DFT results

AlTe (C2/m) / DFT (LDA) / volume per atom: 30.1 Å3/atom
Ca1 O4 Sr1 Zn2 (Pmn21) / DFT-PBEsol / volume per atom: 12.7 Å3/atom
In1 Se2 (C2/m) / HSE06+D3 / volume per atom: 26.3 Å3/atom
Ag1 Au2 Mg2 (P4/mbm) / DFT-PBEsol / volume per atom: 18.1 Å3/atom
Ag2 Ge1 S1 Te2 (Cmc21) / DFT-PBEsol / volume per atom: 27.0 Å3/atom
Ba1 Ga2 Mg1 Zn1 (I-4m2) / PET-MAD-S 1.6 (machine-learned potential) / volume per atom: 23.6 Å3/atom
H2 Hf1 Se2 (C2/m) / DFT-r2SCAN / volume per atom: 23.5 Å3/atom
Cl6 K1 Li1 Pd1 (P312) / DFT-PBEsol / volume per atom: 26.2 Å3/atom
Ge1 Ni1 Y2 (P21/m) / DFT-r2SCAN / volume per atom: 21.7 Å3/atom
Ag1 Au4 Ga2 La1 (R-3m) / r2SCAN+D4 / volume per atom: 19.8 Å3/atom
Ba1 Pd2 Sb2 Zr1 (P-3m1) / DFT-r2SCAN / volume per atom: 24.9 Å3/atom
Hg2 Se4 Te1 Zn3 (R3m) / Stillinger-Weber (force field) / volume per atom: 25.9 Å3/atom
Al1 Hf4 Zr1 (P-6) / rMS-RPBEl / volume per atom: 21.2 Å3/atom
Mg5 Ta3 Zr1 (Imm2) / DFT-r2SCAN / volume per atom: 20.5 Å3/atom
YNi2Zn4 (P42/mnm) / MACE-MPA-0 (machine-learned potential) / volume per atom: 15.6 Å3/atom
HfTa (Pm-3m) / LAK / volume per atom: 20.9 Å3/atom
Nb1 Ni1 Si2 Ta1 (Cm) / DFT-r2SCAN / volume per atom: 14.0 Å3/atom
NbIr (P4/mmm) / DFT-r2SCAN / volume per atom: 15.9 Å3/atom; vs measured: volume = 15.66 Å³/atom (diffraction)
Sn1 Ta1 (P213) / r2SCAN+SOC / volume per atom: 19.9 Å3/atom
NpFe2Si2 (I4/mmm) / DFT-r2SCAN (remark: doubtful: it relaxed to a cell whose proportions differ from the given one's by over 8%) / volume per atom: 15.9 Å3/atom
Pt8 Sb1 (I4/mmm) / SevenNet-0 (machine-learned potential) / volume per atom: 16.2 Å3/atom
Fe1 Hf2 Ni6 (C2/m) / DFT-r2SCAN / volume per atom: 12.7 Å3/atom
Pt5Zn (P4/mmm) / DFT-PBEsol / volume per atom: 14.7 Å3/atom
Nb3 Ni9 Ti2 Zr1 (P1) / DFT-r2SCAN / volume per atom: 13.4 Å3/atom
Co6 Cu1 Ir2 Ru6 (Cm) / PET-OMat-S (machine-learned potential) (remark: not the ground state) / volume per atom: 12.7 Å3/atom
HfPdSi2 (Pmc21) / DFT-r2SCAN / volume per atom: 16.2 Å3/atom
Co3 Ni1 Pd1 (Cmcm) / DFT-PBEsol / volume per atom: 11.4 Å3/atom
MgRh3In2 (Cmmm) / DFT-r2SCAN / volume per atom: 15.9 Å3/atom
Sr4ZnCdO6 (C2/m) / DFT-PBEsol / volume per atom: 15.4 Å3/atom
I6 K1 Mn1 Sb1 (P312) / DFT-PBEsol / volume per atom: 41.6 Å3/atom
PdNi5Te8 (F-43m) / DFT-PBEsol / volume per atom: 21.6 Å3/atom
Hf2 S4 Se1 Ta1 Te1 (Cm) / HSE06+D3(BJ) / volume per atom: 21.7 Å3/atom